Calculated properties

At the PET-MAD-S 1.6 (machine-learned potential) level, InAlO3 in R32 (-1.5% biaxial strain in the (0001) plane) shows a volume per atom of 10.3 Å³ per atom.
According to rVV10, HfPtTe₄ in No. 10 (pressurized to 1 GPa) has a volume per atom of 29.1 Å³ per atom.
At the DFT (PBE) level, LiBaBi in No. 189 (+2% uniaxial strain parallel to [0001]) shows a volume per atom of 34.6 Å³ per atom.
At the optB88-vdW level, WMo2ReSe8 in Pmm2 (-2% biaxial strain in the (010) plane) shows a volume per atom of 20.8 Å³ per atom.
At the DFT (PBE) level, AuSbTe₂ in No. 160 shows a volume per atom of 36.7 Å³ per atom.
At the DFT (PBEsol) level, ordered InSe₀.₂₅S₀.₇₅ in No. 6 shows a volume per atom of 23.7 Å³ per atom.
At the MACE-MPA-0 (machine-learned potential) level, GeSi2O6 in C2 (+0.8% uniaxial strain along [001]) shows a volume per atom of 13.7 Å³ per atom.
According to DFT (PBEsol), AgCu₂Al₃ in No. 42 has a volume per atom of 14.7 Å³ per atom.
According to SevenNet-0 (machine-learned potential), InGa2AlO6 in R3 (+1% uniaxial strain along [1-100]) has a volume per atom of 10.5 Å³ per atom.
According to DFT (PBEsol), LaGe₂ in No. 139 has a volume per atom of 25.7 Å³ per atom.
At the r2SCAN+rVV10 level, CrNbS₄ in No. 187 ((0001) biaxial strain, ε = -2.4%) (remark: doubtful) shows a volume per atom of 17.2 Å³ per atom.
At the PET-OMat-S (machine-learned potential) level, KNiFeAs2 in I-4m2 shows a volume per atom of 19.9 Å³ per atom.
At the DFT (PBEsol) level, Pt₂Pb₇Sn in No. 8 ((001) biaxial strain, ε = -1%) shows a volume per atom of 26.1 Å³ per atom.
At the DFT (PBE) level, CsCl-type SiRu in Pm-3m shows a volume per atom of 12.7 Å³ per atom.
According to MACE-MPA-0 (machine-learned potential), Ru₂CoNi₂Si₁₀ in No. 160 (pressurized to 8 GPa) has a volume per atom of 13.4 Å³ per atom.
At the SevenNet-l3i5 (machine-learned potential) level, VMoCo2Si2 in P-4m2 (at 1.5 GPa) shows a volume per atom of 13.7 Å³ per atom.
According to EAM (force field), TiTa₂W₃ in No. 10 ((100) biaxial strain, ε = +1.2%) has a volume per atom of 17.0 Å³ per atom.
According to MACE-MPA-0 (machine-learned potential), Ir₄CoCu₄Al₇ in No. 35 ((100) biaxial strain, ε = -2.25%) has a volume per atom of 13.1 Å³ per atom.
At the DFT (PBE) level, Ga₄C in No. 166 ((0001) biaxial strain, ε = -1%) shows a volume per atom of 19.6 Å³ per atom.
According to PBE+D3, BiSbSe₃ in No. 160 has a volume per atom of 28.2 Å³ per atom.
At the MACE-MPA-0 (machine-learned potential) level, Ba₃LaTaAl₃O₁₂ in No. 38 shows a volume per atom of 12.6 Å³ per atom.
According to MACE-MPA-0 (machine-learned potential), SrCaTi2O6 in Fm-3m has a volume per atom of 12.0 Å³ per atom.
At the DFT (PBEsol) level, hexagonal NiTe (-2% uniaxial strain parallel to [0001]) shows a volume per atom of 17.5 Å³ per atom. Measurements on unstrained NiTe (P63/mmc) find a volume of 18.45 Å³/atom (diffraction).
According to DFT (PBEsol), Ti₂ZrCN₂ in No. 139 has a volume per atom of 10.5 Å³ per atom.
According to WC, CaHfO2Se in Amm2 (at 10 GPa) has a volume per atom of 16.3 Å³ per atom.
At the DFT (PBEsol) level, D022 TaAl3 in I4/mmm (-1% uniaxial strain along [110]) shows a volume per atom of 15.5 Å³ per atom. In experiments on unstrained TaAl3 (I4/mmm), the volume is 15.75 Å³/atom (293 K, diffraction).
At the r2SCAN meta-GGA level, Ru₃IrO₈ in No. 65 ((010) biaxial strain, ε = +1%) shows a volume per atom of 10.7 Å³ per atom.
According to DFT (PBEsol), Pd₃NiGe₄ in No. 6 (pressurized to 7.5 GPa) has a volume per atom of 14.5 Å³ per atom.
At the Stillinger-Weber (force field) level, ordered CdS₀.₅Se₀.₅ in No. 26 (Pmc21 configuration, 25% heteroatomic pairs) shows a volume per atom of 26.2 Å³ per atom.
At the rVV10 level, CrTaSe₂Te₂ in No. 187 (remark: not the ground state) shows a volume per atom of 24.7 Å³ per atom.
At the SevenNet-0 (machine-learned potential) level, Sn2Si4C5Ge in P3m1 (+1.2% biaxial strain in the (10-10) plane) shows a volume per atom of 14.1 Å³ per atom.
At the r2SCAN meta-GGA level, VMoN₂ in No. 164 ((0001) biaxial strain, ε = +3%) shows a volume per atom of 9.7 Å³ per atom.